Crystal; Space group; System; experiment; Method; Remark; Result
Sr2MgP2; Cmc21; -; -; PET-OMat-S (machine-learned potential); -; ΔH_f -1.0 eV per atom
V3Ru5; Pbam; -; -; HSE06; -; theoretical band-gap energy 0.0 eV
Zr3SiGe2; C2/c; -; -; PET-OMAD-S (machine-learned potential); -; bulk modulus B_0 128 GPa
MgLa4Co; F-43m; Co-site Ni (Ni_Co), on 1 of 4 sublattice sites; -; vdW-DF2; -; density of states within about 0.4 eV of the Fermi energy 1.216 states/eV per atom
TiCr2Pt9; P4/mmm; -; -; PBEsol; -; "density of states within about 0.4 eV of the Fermi energy 0.865 states/eV per atom; near-E_F spin polarization 52.94 %; highest spin magnetic moment among all atomic sites 2.830 μ_B"
Ti3Co2Pd2As4; Pm; Ir substituting for Pd (10-fold site), 1 in 6; -; r²SCAN+SOC; doubtful: it includes the strain energy of another functional's geometry; substitution energy 0.5 eV
NbV3Cr2Co2; I4mm; -; -; r²SCAN+rVV10; doubtful; ΔH_f 0.0 eV per atom
MgZnPt3Si; R3m; -; -; LDA; -; density of states within about 0.4 eV of the Fermi energy 0.253 states/eV per atom
ζ-Cu10Sn3; P63/m; Cu-site Ag (Ag_Cu) (site 2 of 4), on 1 of 20 sublattice sites; -; PBEsol; -; substitution energy 0.3 eV
SrAgTeF; P4/nmm; Te-site Bi (Bi_Te), on 1 of 8 sublattice sites; -; r²SCAN+D3(BJ)-ATM; doubtful: it includes the strain energy of another functional's geometry; substitution energy 1.9 eV
MgHg4Se5(1 0 0); I-4m2; 8.7 Å thick; -; HSE06; -; valence band maximum below the vacuum level 6.0 eV
Mg5Rh6Cu(0 0 1); Immm; 19.4 Å thick; -; HSE06; -; WF 4.3 eV
Ga3AlN3P; Pm; neutral Ga vacancy (site 1 of 3), 32-atom cell; -; revPBE0; -; "theoretical max. energy gap near E_F 0.479 eV; theoretical energy gap between occupied and unoccupied states 0.000 eV"
Cs2MoOBr5(1 0 0); I4mm; 3.7 Å thick; -; r²SCAN+D3(BJ); -; highest spin magnetic moment among all atomic sites 0.460 μ_B
AcIrCoO6; P312; neutral F interstitial (F_i), 27-site supercell, all Δμ = 0 relative to the elemental phases; -; PBEsol; -; E_f -1.4 eV
AgSnInSe3; Cmcm; -; -; r2SCAN; -; cell volume per atom 26 Å^3/atom
Mg2Cd2Zn4Te3Se5; Pm; -; -; SOGGA; doubtful: it includes the strain energy of another functional's geometry; ΔH_f -0.6 eV per atom
WRh6Sn; P4/mmm; -; -; v2-sregTM; -; density of states within about 0.4 eV of the Fermi energy 0.661 states/eV per atom
G-phase Ti6Ni7Al16; -; neutral vacant Ti site (Va_Ti), 29-site supercell, all Δμ = 0 relative to the elemental phases; -; PBEsol; -; E_f 2.6 eV
TiIrGe; Pnma; (001) surface, 14.7 Å film; bulk TiIrGe (Pnma): band gap 0 eV (a metal, no gap); HSE06; -; theoretical band-gap energy 0.0 eV
Sc3RhAu2; P4/mmm; -; -; HISS; -; density of states within about 0.4 eV of the Fermi energy 0.406 states/eV per atom
CaPd2Sn; Pmmn; -; -; r2SCAN; -; density of states within about 0.4 eV of the Fermi energy 0.400 states/eV per atom
TiVW(1 0 0); P4/nmm; 9.3 Å thick; -; r²SCAN+SOC; -; WF 3.8 eV
AlOCl (aluminum oxychloride); -; neutral vacant O site (Va_O) in a sheet, 24-site supercell; -; HISS; -; electron affinity χ 3.6 eV